DFT results

Ga4TeSeS2 (P3m1) by PBE+D3(BJ) → volume per atom 24 Å^3/atom
RuPdZnPb (P4mm), (001) biaxial strain, ε = +1.6% by PET-MAD-S 1.6 (machine-learned potential) → volume per atom 17 Å^3/atom
TaTe2 (P63/mmc) by DFT (LDA) → volume per atom 25 Å^3/atom; vs lab value: TaTe2 (C2/m): volume 26.32 Å³/atom (diffraction)
La2FeScO6 (R-3) by DFT (PBE) (remark: not the ground state) → volume per atom 13 Å^3/atom
bcc Ga (Im-3m) by PET-OMat-S (machine-learned potential) → volume per atom 19 Å^3/atom; vs lab value: Ga (Cmcm): volume 18.68 Å³/atom (257 K, diffraction)
MgZnMn3O8 (P63mc) by PBE+U → volume per atom 11 Å^3/atom
NaMnSn2F11 (C2/m) by PBE+U → volume per atom 15 Å^3/atom
PbRu3O8 (C2/m), -3% uniaxial strain along [001] by MACE-MPA-0 (machine-learned potential) → volume per atom 12 Å^3/atom